Task: estimate the PBEsol result for a 2D form of HgGeTe2 (in-plane strain: +2.4%, biaxial) (remark: doubtful).
Answer: valence band maximum below the vacuum level 5.10 eV

Task: estimate the GW (G₀W₀@PBE) result for CuAu-ordered AlGaAs2 in P-4m2 (-0.5% axial strain in the [100] direction).
Answer: calculated energy band gap 1.83 eV

Q: What does PBEsol give for Ga2NP in P4/mmm?
A: The near-Fermi-level density of states (DOS, window half-width ≈ 0.2 eV) is 0.392 states/eV per atom and the average Fermi velocity is 5.723 10⁵ m/s.

Task: estimate the SevenNet-l3i5 (machine-learned potential) result for CrMnB8 in P2/m.
Answer: heat of formation -0.29 eV atom⁻¹

Q: What does PBE+D3(BJ) give for KNaLi2Se2 in P4mm ((001) biaxial strain, ε = +1%)?
A: The calculated minimum direct energy gap is 2.349 eV.

Q: What does PET-OMat-S (machine-learned potential) give for FeNi3B4 in Pm?
A: The atomic volume is 8.0 Å^3/atom.

Task: estimate the PET-OMat-S (machine-learned potential) result for α-Sn in Fd-3m.
Answer: bulk elastic modulus 34 GPa
Measurements on it find a bulk modulus of 42.6 GPa (α (diamond cubic)).

Task: estimate the Buckingham (force field) result for anatase TiO2 in I41/amd (at 4 GPa).
Answer: atomic volume 11.1 Å^3/atom
In the lab, TiO2 (I41/amd) at ambient pressure shows a volume of 11.35 Å³/atom (298 K, diffraction).

Q: What does PBEsol give for SnCSi2Se8 in P3m1?
A: The calculated energy band gap is 0.00 eV.

Q: What does PBE+D3(BJ) give for In3BP4 in Pmmm?
A: The near-Fermi-level density of states (DOS, window half-width ≈ 0.2 eV) is 0.454 states/eV per atom.

Q: What does vdW-DF-cx give for TlPb2 in P6/mmm (remark: doubtful: differences from other cells or methods may come from unequal k-meshes, smearings or other settings)?
A: The minimum optical phonon frequency ω_min at the Γ point (imaginary modes negative) is -28.65 cm-1.

Q: What does r2SCAN give for PtNi in P-3m1?
A: The calculated energy band gap is 0.00 eV.
When Pt0.5Ni0.5 (alloy, disordered fcc, Fm-3m) is measured, the band gap is 0 eV (a metal, no gap).

Q: What does r2SCAN give for NiAl2 in Immm (-0.8% biaxial strain in the (001) plane) (remark: without LO-TO splitting)?
A: The top zone-centre optical mode is 453 cm-1.

Q: What does PBE+D3(BJ) give for AlCl3 (aluminum trichloride) in C2/m ((001) biaxial strain, ε = -2.25%)?
A: The static dielectric constant is 5.5.

Task: estimate the PBEsol result for SnSi3CGe3 in Cm (-1.5% biaxial strain in the (010) plane).
Answer: calculated energy band gap 0.00 eV

Task: estimate the SCAN result for CsScHf2O6 in P4/mmm (remark: doubtful: it includes the strain energy of another functional's geometry).
Answer: heat of formation -3.23 eV atom⁻¹

Task: estimate the PBEsol result for Nb6As5P in C2 ((001) biaxial strain, ε = +3%).
Answer: calculated energy band gap 0.00 eV

Task: estimate the r2SCAN+D3(BJ) result for Li2CuF4 in P21/c.
Answer: directionally averaged hole effective mass (harmonic mean) 5.572 m₀ and largest local magnetic moment (spin contribution) 0.746 μB

Q: What does SevenNet-0 (machine-learned potential) give for LiCoSc2 in Fm-3m?
A: The Voigt–Reuss–Hill shear modulus is 16.39 GPa, the Young's modulus (Voigt–Reuss–Hill average) is 45.60 GPa, the single-crystal elastic constant C11 is 111.6 GPa, the single-crystal elastic constant C12 is 48.77 GPa, the single-crystal elastic constant C44 is 10.27 GPa and the ν (Hill average) is 0.391.

Q: What does r2SCAN give for NaLaTi2O6 (sodium lanthanum titanate) in P4/mmm ((110) biaxial strain, ε = +1%)?
A: The atomic volume is 11.8 Å^3/atom.

Task: estimate the SevenNet-l3i5 (machine-learned potential) result for CoB (cobalt monoboride) in Pnma (-2.4% axial strain in the [100] direction).
Answer: atomic volume 7.7 Å^3/atom
When unstrained CoB (Pnma) is measured, the volume is 7.86 Å³/atom (diffraction).

Task: estimate the HSE06@PBE result for WO3 (tungstic oxide) in Cmcm ((010) biaxial strain, ε = +1.6%).
Answer: calculated energy band gap 2.78 eV
Experimentally, unstrained WO3 (P21/c) has a band gap of 2.7 eV (indirect).

Task: estimate the LDA result for a sheet of PbTaVS6.
Answer: valence band maximum below the vacuum level 6.28 eV

Q: What does PBEsol give for cubic barium titanium oxide ((001) biaxial strain, ε = -0.75%)?
A: The atomic volume is 12.5 Å^3/atom.
Measurements on unstrained BaTiO3 (Pm-3m) find a volume of 12.86 Å³/atom (diffraction).

Task: estimate the PBE result for KAgZrS3 in Cmcm.
Answer: heat of formation -1.15 eV atom⁻¹

Task: estimate the GFN1-xTB (tight binding) result for TiRu3O8 in Immm (-0.8% biaxial strain in the (001) plane).
Answer: atomic volume 10.1 Å^3/atom

Task: estimate the PBE result for PbSiO3 in Pm-3m (-0.8% biaxial strain in the (111) plane).
Answer: atomic volume 10.4 Å^3/atom
Measurements on unstrained PbSiO3 (P2/c) find a volume of 14.93 Å³/atom (diffraction).

Task: estimate the PBE result for Cd2Zn3Se4Te in Imm2.
Answer: d_max from Cd to its first coordination shell 2.813 Å

Q: What does LAK give for CaTiB4C4 in P4/m ((001) biaxial strain, ε = -1%)?
A: The near-Fermi-level density of states (DOS, window half-width ≈ 0.2 eV) is 0.128 states/eV per atom.

Q: What does optB88-vdW give for Ru6Rh7Co in P3m1?
A: The net magnetic moment μ is 0.10 μ_B/atom.

Q: What does PBEsol give for Sr2TiMnO6 in P4/mmm ((001) biaxial strain, ε = +1.6%) (remark: not the ground state)?
A: The net magnetic moment μ is 0.30 μ_B/atom.

Q: What does PET-OMat-S (machine-learned potential) give for Sn3GeTe4 in R3m ((10-10) biaxial strain, ε = +2.4%)?
A: The strain energy is 4.633 meV per atom and the mean biaxial stress (tension positive) is 0.949 GPa.